[r²SCAN] ordered Sc0.5Ga0.5N (space group R-3m): atomic volume = 10.4 A^3/atom
[r2SCAN+D3(BJ)] ZrSb2O6F2 (space group P-3m1) (remark: doubtful): c-axis lattice parameter = 5.084 angstrom
[GGA-PBEsol] ordered Zn0.5Cd0.5Te (space group Cm): ω_max(Γ) of the simulation cell = 179.3 cm⁻¹
[rVV10] hexagonal mercuric oxide, biaxially strained by +4.5% in the (11-20) plane: atomic volume = 18.0 A^3/atom; vs lab value: unstrained HgO (Imm2): volume = 16.13 Å³/atom (diffraction)
[mTASK] Cu2CrS4 (space group P-42m): electron effective mass = 2.25 m0
[GGA-PBEsol] HfCuGe (space group P63/mmc): ρ × λ parallel to the c axis = 10.37 10⁻¹⁶ Ω m²
[GGA-PBEsol] MgNiO2 (space group I4_1/amd), biaxially strained by -1% in the (001) plane (remark: not the ground state; without LO-TO splitting): highest phonon wavenumber at q = 0 (without LO–TO splitting) = 514 cm⁻¹
[r²SCAN] Cd2Cu (space group I4/mmm): min. optical phonon freq. at Γ (imag. as negative) = 81.30 cm⁻¹
[r2SCAN+rVV10] ordered Ti0.5Zr0.5B (space group Amm2): calculated VBM–CBM gap = 0.00 eV
[GGA-PBEsol] Ag2PbSiS2Se2 (space group C2): calculated VBM–CBM gap = 0.69 eV
[MS0] CdZnPb2As4 (space group I-4), lattice parameters set to CdZnPb2Sb4 values: D(E) averaged from about 0.2 eV below to about 0.2 eV above EF = 0.105 states/eV per atom
[HSE06] NbAgCu4 (space group F-43m): atomic volume = 13.6 A^3/atom
[r2SCAN+rVV10] Cu3Au-type TiIr3, at p = 20 GPa: atomic volume = 13.5 A^3/atom; vs lab value: TiIr3 (Pm-3m) at ambient pressure: volume = 14.21 Å³/atom (diffraction)
[BEEF-vdW] MgInI2Cl (space group P4/mmm): ω_max(Γ) of the simulation cell = 330.3 cm⁻¹
[GGA-PBEsol] B3AlN3As (space group Amm2), at p = 1.5 GPa: atomic volume = 8.9 A^3/atom
[r²SCAN] silver selenide (space group Cmcm): D(E) averaged from about 0.2 eV below to about 0.2 eV above EF = 0.118 states/eV per atom, structural energy difference relative to the P212121 form = 52.56 meV/atom
[B3PW91] Au2HgSiS3Te (space group Cm), +2.25% biaxial (001) strain at constant perpendicular cell length: strain energy per atom = 3.042 meV/atom, average in-plane stress (σxx + σyy)/2 (tensile > 0) = 0.859 GPa
[r2SCAN-L] delafossite silver indium oxide (space group R-3m), biaxially strained by -1.6% in the (11-20) plane: atomic volume = 14.8 A^3/atom; vs lab value: unstrained AgInO2 (R-3m): volume = 14.63 Å³/atom (diffraction)
[GGA-PBEsol] CaScCuTe3 (space group P21/m) (remark: without LO-TO splitting): highest phonon wavenumber at q = 0 (without LO–TO splitting) = 242 cm⁻¹
[r²SCAN] AgAlS2 (space group Pna21), at 6 GPa: min. optical phonon freq. at Γ (imag. as negative) = 29.61 cm⁻¹, average ε∞ = 5.417, polarization-averaged long-wavelength refractive index = 2.327; vs lab value: AgAlS2 (chalcopyrite, I-42d) at ambient pressure: refractive index = 2.3
[HSE06] Ba4AsSe2I (space group P2/m): calculated VBM–CBM gap = 0.99 eV
[GGA-PBEsol] Ag4LiI5 (space group R-3m): calculated minimum vertical band gap = 0.962 eV
[r²SCAN] Pb2Sb2O4BrCl (space group Amm2): longest Cl–neighbour distance in the first coordination sphere = 3.766 angstrom
[HISS] CrPt5 (space group P-62m) (remark: not the ground state): calculated VBM–CBM gap = 0.00 eV